Compound & Space group & System & Functional & Remark & Result & experiment \\
\hline
TiLuSc$_{2}$O$_{6}$ (titanium lutetium scandium oxide) & No. 155 & - & MACE-MPA-0 (machine-learned potential) & - & E$_{form}$ -3.34 eV/atom & - \\
Ti2BSn & P63/mmc & - & PBEsol & - & unit-cell edge length a 3.222 Å; cell parameter along the c axis 13.85 Å; ρ 6.009 g cm⁻³; average distance from each atom to its closest neighbor 2.384 Å & - \\
MgBe$_{3}$O$_{4}$ (magnesium beryllium oxide) & No. 156 & - & PBE & - & elastic modulus C$_{33}$ 395.2 GPa; elastic modulus C$_{44}$ 48.58 GPa & - \\
MnP-type nickel monosilicide & No. 62 & +1% uniaxial strain along [010] & PBEsol & - & mean atomic volume 11.8 A^3/atom & unstrained NiSi (Pnma): volume = 12.15 Å³/atom (diffraction) \\
intermetallic Ni$_{2}$AuPb & No. 225 & - & BLYP & - & mean atomic volume 17.1 A^3/atom & - \\
Fe2MnPtNi4 & Pmm2 & - & PBEsol & not the ground state & theoretical electronic band gap 0.00 eV & - \\
Hf$_{2}$ZrO$_{6}$ (hafnium zirconium oxide) & No. 164 & - & PW91 & - & theoretical electronic band gap 3.48 eV & - \\
intermetallic InPtZn & No. 74 & -2.4% uniaxial strain along [001] & PBEsol & - & mean atomic volume 16.8 A^3/atom & - \\
AlInN$_{2}$ (aluminum indium nitride) & No. 166 & - & LDA & - & mean atomic volume 10.2 A^3/atom & - \\
intermetallic TiWCo$_{4}$ & No. 216 & +2.25% biaxial strain in the (111) plane & PBE & - & D(E) averaged from about 0.2 eV below to about 0.2 eV above E$_{F}$ 1.635 states/eV per atom; spin polarization around the Fermi energy -21.96 %; maximum spin magnetic moment on a single atom 0.712 μB; E$_{strained}$ − E$_{unstrained}$ 15.84 meV/atom; average in-plane normal stress (+ tensile, − compressive) 9.072 GPa & - \\
In$_{2}$GaAlO$_{6}$ (indium gallium aluminum oxide) & No. 187 & - & PBEsol+D3(BJ)-ATM & - & lowest q = 0 optical phonon frequency ν$_{opt}$ (minus sign if imaginary) 88.00 1/cm & - \\
zinc-blende CdSe & F-43m & - & GW (G0W0@PBE) & - & theoretical electronic band gap 1.27 eV & band gap = 1.67 eV (zincblende) \\
intermetallic RhCd$_{2}$ & No. 123 & +1.6% biaxial strain in the (001) plane, other dimensions held & WC & - & D(E) averaged from about 0.2 eV below to about 0.2 eV above E$_{F}$ 0.382 states/eV per atom; ⟨v$_{F}$⟩ 7.089 10⁵ m/s; E$_{strained}$ − E$_{unstrained}$ 6.361 meV/atom; average in-plane normal stress (+ tensile, − compressive) 3.137 GPa & - \\
BaCaTi2O6 & Fm-3m & +1.2% biaxial strain in the (001) plane & rigid-ion Morse (force field) & - & E$_{strained}$ − E$_{unstrained}$ 2.631 meV/atom; average in-plane normal stress (+ tensile, − compressive) 2.836 GPa & - \\
In$_{5}$As$_{3}$Sb$_{2}$ & No. 160 & on the lattice of Ga5As3Sb2 & PBEsol & - & theoretical electronic band gap 0.00 eV & InAs0.6Sb0.4 (random alloy without CuPt ordering, F-43m): band gap = 0.12 eV (film, 13 K, photoluminescence) \\
intermetallic LaMn$_{2}$Li$_{3}$ & No. 191 & +1.2% uniaxial strain along [1-100] & PW91 & - & D(E) averaged from about 0.4 eV below to about 0.4 eV above E$_{F}$ 0.760 states/eV per atom; maximum spin magnetic moment on a single atom 3.541 μB & - \\
SrMnF$_{4}$ (strontium manganese fluoride) & No. 140 & - & HSE06 & - & maximum spin magnetic moment on a single atom 4.212 μB & - \\
ZrTi$_{3}$O$_{8}$ (zirconium titanium oxide) & No. 21 & - & GFN1-xTB (tight binding) & - & mean atomic volume 10.8 A^3/atom & - \\
HfTiBr$_{5}$Cl$_{3}$ & No. 1 & +3% biaxial strain in the (001) plane & PBE & - & theoretical electronic band gap 1.61 eV & - \\
intermetallic PtAu$_{7}$ & No. 225 & - & EAM (force field) & without LO-TO splitting & ω$_{max}$(Γ) 130 1/cm & - \\
Hg$_{3}$Pb$_{2}$SiCl$_{18}$ & - & 2D form & PBEsol+D3(BJ) & - & theoretical electronic band gap 1.12 eV & - \\
intermetallic MoAg & No. 65 & - & AM05 & - & D(E) averaged from about 0.2 eV below to about 0.2 eV above E$_{F}$ 0.676 states/eV per atom; ⟨v$_{F}$⟩ 5.638 10⁵ m/s & - \\
Ba2CuS3 & P-6 & at 3 GPa & PBEsol & doubtful: the average over energy may be far from the value at the Fermi level itself, and can even change the other way & D(E) averaged from about 0.2 eV below to about 0.2 eV above E$_{F}$ 0.966 states/eV per atom & - \\
indium oxide & No. 62 & - & PBE & - & ρ 7.243 g cm⁻³; average distance from each atom to its closest neighbor 2.132 Å; unit-cell edge length a 5.856 Å; unit cell dimension b 3.246 Å; cell parameter along the c axis 13.39 Å; shortest distance between indium and a neighbouring atom 2.110 Å & In2O3 (cubic, Ia-3): density = 7040 kg/m³ \\
intermetallic ScCu$_{2}$ & No. 139 & - & PBEsol & - & D(E) averaged from about 0.2 eV below to about 0.2 eV above E$_{F}$ 0.385 states/eV per atom; ⟨v$_{F}$⟩ 5.022 10⁵ m/s; melting temperature 1062 K & melting point = 1263 K \\
YMn2Ge2C & P4/mmm & spins alternating (001) planes & r²SCAN & doubtful: it includes the strain energy of another functional's geometry & ΔE vs. FM start -2.67 meV per Mn atom & - \\
Ge$_{3}$Si$_{5}$ & No. 35 & +0.8% uniaxial strain along [010] & PBE0@PBE & - & theoretical electronic band gap 1.50 eV & - \\
nickel monoaluminide & No. 12 & +1% biaxial strain in the (010) plane & LDA & - & mean atomic volume 11.9 A^3/atom & unstrained NiAl (Pm-3m): volume = 11.96 Å³/atom (diffraction) \\
Ta2W3N5 & Cm & +3% biaxial strain in the (010) plane, other dimensions held & revTPSS & - & D(E) averaged from about 0.2 eV below to about 0.2 eV above E$_{F}$ 0.461 states/eV per atom & - \\
K$_{4}$SbNbO$_{6}$ & No. 143 & - & r²SCAN & doubtful & hole eff. mass (directional harmonic avg.) 5.547 m₀ & - \\
wurtzite InP & P63mc & - & PBEsol & - & Debye temperature from elastic constants 292.7 K & InP (F-43m): Debye temperature = 321 K \\
Ba$_{3}$Sc$_{2}$O$_{6}$ (barium scandium oxide) & No. 139 & - & MACE-MPA-0 (machine-learned potential) & without LO-TO splitting & ω$_{max}$(Γ) 613 1/cm & - \\